First-principles data

At the HSE06 level, CsAl₂OF₅ (I-4m2, tetragonal) shows an atomic volume of 13 Å³/atom.
At the r2SCAN+rVV10 level, Tl₂MgHfS₄ (I-42m, tetragonal) shows an atomic volume of 25 Å³/atom.
At the r2SCAN+rVV10 level, potassium lutetium sulfide (R-3m, rhombohedral) shows an atomic volume of 24 Å³/atom. Experimentally, it has a volume of 24.61 Å³/atom (301 K, diffraction).
According to r2SCAN, ditin trioxide (P2₁/c, monoclinic) has an atomic volume of 15 Å³/atom.
According to r2SCAN, NbFeP (Pnma) has an atomic volume of 13 Å³/atom.
At the r2SCAN level, LiAu₂Ga (Fm-3m, cubic) shows an atomic volume of 16 Å³/atom.
At the HSE06 level, GaSn₂TaO₆ (R3, rhombohedral) shows an atomic volume of 18 Å³/atom.
At the vdW-DF3-opt2 level, 1T-TiSeS (P3m1) shows an atomic volume of 20 Å³/atom.
At the optB86b-vdW level, MgInS₂Br (R-3m, rhombohedral) shows an atomic volume of 23 Å³/atom.
At the r2SCAN+rVV10 level, α-copper(I) gallium oxide shows an atomic volume of 11 Å³/atom. As measured, CuGaO2 (R-3m) has a volume of 11.32 Å³/atom (diffraction).
At the HSE06 level, barium tellurite (R3m, rhombohedral) shows an atomic volume of 19 Å³/atom. When BaTeO3 (P21/m) is measured, the volume is 18.76 Å³/atom (diffraction).
According to optB86b-vdW, Na₂Ca₂N (R-3m, rhombohedral) has an atomic volume of 28 Å³/atom.
According to r2SCAN, Th₄PdZn (I422, tetragonal) has an atomic volume of 27 Å³/atom.
According to r2SCAN, Sr₂Re₃O₁₂Cl (P-1, triclinic) has an atomic volume of 19 Å³/atom.
According to r2SCAN+rVV10, Bi₂Sb₂Te₃ (R-3m, rhombohedral) has an atomic volume of 34 Å³/atom.
According to r2SCAN, ZrCu₂Si₂ (I4/mmm, tetragonal) has an atomic volume of 14 Å³/atom.
At the r2SCAN+rVV10 level, LaThBeSi₃ (C222₁, orthorhombic) shows an atomic volume of 20 Å³/atom.
According to r2SCAN, TaVH₃ (P4/nmm, tetragonal) has an atomic volume of 8 Å³/atom.
At the r2SCAN level, BeScON (P3m1, trigonal) shows an atomic volume of 10 Å³/atom.
According to HSE06, CaThN₂ (I4₁/amd, tetragonal) has an atomic volume of 17 Å³/atom.
According to optB86b-vdW, Ca₂BrF₂ (R-3m, rhombohedral) has an atomic volume of 21 Å³/atom.
At the r2SCAN level, ThZrP2 (R-3m) shows an atomic volume of 22 Å³/atom.
According to PBEsol, SrAlGe (P6₃/mmc, hexagonal) has an atomic volume of 25 Å³/atom.
At the r2SCAN+rVV10 level, NaCaTaS₄ (Pnma, orthorhombic) shows an atomic volume of 26 Å³/atom.